Simulation summary

According to DFT (PBEsol), wurtzite GaN (P63mc) (-2% uniaxial strain along [0001]) (remark: doubtful) has a uniaxial tensile stress (negative in compression) of -7.202 GPa.

Measurements on unstrained ZnO (P63mc) find a thermal conductivity of 54 W/(m K) (300 K, handbook value) and a thermal conductivity of 54 W/(m K) (single crystal, along c, 300 K). Measurements on unstrained ZnO (wurtzite, P63mc) find a thermal conductivity of 60 W/(m K) (in the basal plane). At the PET-MAD-S 1.6 (machine-learned potential) level, wurtzite ZnO (P63mc) (-1.6% biaxial strain in the (0001) plane) shows an average lattice thermal conductivity at 300 K of 55.49 W m-1 K-1, a κ_lat ⊥ c at 300 K of 49.70 W m-1 K-1, a lattice thermal conductivity in the c direction at 300 K of 67.07 W m-1 K-1 and a direction-averaged lattice contribution to the thermal conductivity at 300 K with every element isotopically pure of 62.96 W m-1 K-1.

At the DFT (PBEsol) level, Pd3Rh (No. 221) shows an average volume per atom of 14.3 Å³/atom.

According to revPBE, MgZnSSe (P3m1) (at 1.5 GPa) has a reciprocal of the direction-averaged inverse hole effective mass of 0.503 m_0.

In the lab, LiBr (Fm-3m) shows a band gap of 7.6 eV. At the GW (G₀W₀@PBE) level, rock salt LiBr shows a calculated band gap of 7.24 eV.

Experimentally, ScN (Fm-3m) has a volume of 11.46 Å³/atom (diffraction). According to DFT (PBEsol), rock salt ScN (No. 225) has an average volume per atom of 11.2 Å³/atom.

In experiments on Sr2TiO4 (I4/mmm), a = 3.885, c = 12.59 Å (powder diffraction) and the density is 4.7 g/cm³. At the DFT (PBEsol) level, layered perovskite Sr2TiO4 shows a lattice constant a of 3.879 angstrom, a lattice parameter c of 12.52 angstrom, a mass density of 5.061 g/cc, a mean NN distance of 2.101 angstrom, a shortest O–neighbor distance in the first coordination shell of 1.939 angstrom and a d_max from O to its first coordination shell of 1.986 angstrom.

In experiments on Cs2SnCl6 (Fm-3m) at ambient pressure, the volume is 30.77 Å³/atom (diffraction). At the DFT (PBEsol) level, vacancy-ordered double perovskite Cs2SnCl6 (No. 225) (pressure: 6 GPa) shows an average volume per atom of 24.3 Å³/atom.

According to DFT (PBE), CoAl (No. 123) (lattice fixed to that of TiAl) has an intraband plasma frequency ωp (E ∥ c) of 5.865 eV, a ρ × λ (directional average) of 8.218 10⁻¹⁶ Ω m², an in-plane ρ0 × λ (⊥ c) of 9.236 10⁻¹⁶ Ω m² and a ρλ figure of merit for c-axis transport of 6.732 10⁻¹⁶ Ω m².

At the DFT (PBEsol) level, AlBAs2 (No. 160) (pressure: 10 GPa) (remark: without LO-TO splitting) shows a highest-frequency Γ mode without LO–TO splitting of 678 cm^-1.

According to PBEsol on HSE06 bands + spin-orbit coupling, AlBN2 (No. 6) (applied [010]–[100] shear of +1.8%) has an isotropic average of the electron mobility at T = 300 K of 142.4 cm²/(V s).

When InAs (F-43m) at ambient pressure is measured, the longitudinal speed of sound is 4.28 km/s and the transverse speed of sound is 2.35 km/s. When InAs (sphalerite, F-43m) at ambient pressure is measured, the Debye temperature is 249 K. At the DFT (PBEsol) level, InAs (pressure: 4.5 GPa) shows a longitudinal sound velocity vl (polycrystalline) of 4.311 km/s, a transverse sound velocity vt of the polycrystalline aggregate of 2.083 km/s and a Debye characteristic temperature from elastic data of 234.2 K.

Experiment gives IrO2 (P42/mnm) a formation enthalpy of -242 kJ/mol (tetragonal). According to MS2, IrO2 (P42/mnm) (remark: doubtful: it includes the strain energy of another functional's geometry) has a formation energy of -0.84 eV per atom.

At the r2SCAN+D4 level, SiC (No. 156) (+1.5% equibiaxial strain in (0001)) shows a strain energy of 8.220 meV atom⁻¹ and an average in-plane stress (tensile positive) of 8.295 GPa.

According to DFT (PBEsol), CdPbSe2 (P-4m2) has an average volume per atom of 33.3 Å³/atom.

According to DFT (PBE), Y2C (No. 166) (uniaxial strain ∥ [0001]: +3%) has an intraband plasma frequency ωp (E ∥ c) of 1.607 eV, a ρ × λ (directional average) of 18.47 10⁻¹⁶ Ω m², an in-plane ρ0 × λ (⊥ c) of 14.51 10⁻¹⁶ Ω m² and a ρλ figure of merit for c-axis transport of 40.73 10⁻¹⁶ Ω m².

According to DFT (PBEsol), ordered Mg0.5Zn0.5O (No. 160) (uniaxial strain ∥ [11-20]: +2.25%) has a lattice constant a of 3.219 angstrom, a lattice parameter c of 15.63 angstrom, a mass density of 4.251 g/cc, a mean NN distance of 1.970 angstrom, a shortest Zn–neighbor distance in the first coordination shell of 1.970 angstrom and a d_max from Zn to its first coordination shell of 1.989 angstrom.

According to DFT (PBEsol), SrTl (Pm-3m) has a c44 of 26.99 GPa, a Poisson's ratio from the Hill-averaged bulk and shear moduli of 0.255, a longitudinal sound velocity vl (polycrystalline) of 2.690 km/s, a transverse sound velocity vt of the polycrystalline aggregate of 1.542 km/s and a Debye characteristic temperature from elastic data of 160.1 K.

As measured, unstrained PbSb2O6 (P-31m) has a = 5.301, c = 5.379 Å (diffraction). At the DFT (PBEsol) level, PbSb2O6 (P-31m) (-1% biaxial strain in the (0001) plane) shows a lattice constant a of 5.281 angstrom, a lattice parameter c of 5.429 angstrom, a mass density of 6.923 g/cc, a mean NN distance of 2.063 angstrom, a shortest O–neighbor distance in the first coordination shell of 2.002 angstrom and a d_max from O to its first coordination shell of 2.002 angstrom.

In the lab, Na3Sb (P63/mmc) shows a band gap of 1.1 eV (hexagonal, n-type photocathode). According to BLYP+D3(BJ), hexagonal Na3Sb has a calculated Eg^dir of 0.868 eV.

According to PET-OMat-S (machine-learned potential), HfTi2C3 (No. 164) has a softest optical mode frequency at q = 0 (negative if unstable) of 155.2 cm^-1.

At the optB88-vdW level, CaCN2 (No. 166) (lattice fixed to that of CdCN2) shows a calculated Eg^dir of 4.273 eV.

According to DFT (PBEsol), NiCuAl (No. 156) has an average volume per atom of 12.0 Å³/atom.

Experiment gives Mg (P63/mmc) at ambient pressure a volume of 23.24 Å³/atom (diffraction). At the PET-OMAD-S (machine-learned potential) level, hexagonal close-packed Mg (pressure: 2 GPa) shows an average volume per atom of 21.3 Å³/atom.

As measured, unstrained TiH2 (Fm-3m) has a resistivity of 71 μΩ cm (polycrystal, 298 K, AC impedance at 10 Hz). According to DFT (PBEsol), ε-TiH2 (I4/mmm) (+1.12% shear strain between [001] and [110]) has a ρ(300 K) of 23.8 μΩ cm.

According to DFT (PBEsol), ordered Sc0.5Al0.5N (No. 166) has an average volume per atom of 9.8 Å³/atom.

According to DFT-LDA, ordered Sc0.5Ga0.5N (No. 166) has an effective mass of electrons of 0.49 m_0.

At the PET-OMAD-S (machine-learned potential) level, RuWMo2 (No. 225) shows a bulk modulus B0 of 279 GPa.

As measured, unstrained AlF3 (R-3c) has a band gap of 11.0 eV (approximate value). According to GLLB-SC, alpha-AlF3 (R-3c) (on the lattice of GaF3) has a calculated band gap of 12.98 eV.

At the PET-OMAD-S (machine-learned potential) level, tetragonal CaSi2 shows a c44 of 39.37 GPa, a Poisson's ratio from the Hill-averaged bulk and shear moduli of 0.241, a longitudinal sound velocity vl (polycrystalline) of 6.612 km/s, a transverse sound velocity vt of the polycrystalline aggregate of 3.861 km/s and a Debye characteristic temperature from elastic data of 470.1 K.

In the lab, CdTe (F-43m) shows a = 6.48 Å (zincblende, 300 K) and a density of 5.8 g/cm³ (zincblende, 300 K). According to DFT (PBEsol), CdTe has a lattice constant a of 6.500 angstrom, a mass density of 5.804 g/cc, a mean NN distance of 2.815 angstrom and a minimum distance from Cd to any other atom of 2.815 angstrom.

According to r2SCAN meta-GGA, A7 Sb (pressure: 0.5 GPa) has an unscreened plasma energy averaged over polarisation directions of 2.510 eV, an intraband plasma frequency ωp (E ∥ ab) of 2.873 eV, an intraband plasma frequency ωp (E ∥ c) of 1.549 eV, a ρ × λ (directional average) of 79.76 10⁻¹⁶ Ω m², an in-plane ρ0 × λ (⊥ c) of 62.47 10⁻¹⁶ Ω m² and a ρλ figure of merit for c-axis transport of 178.6 10⁻¹⁶ Ω m².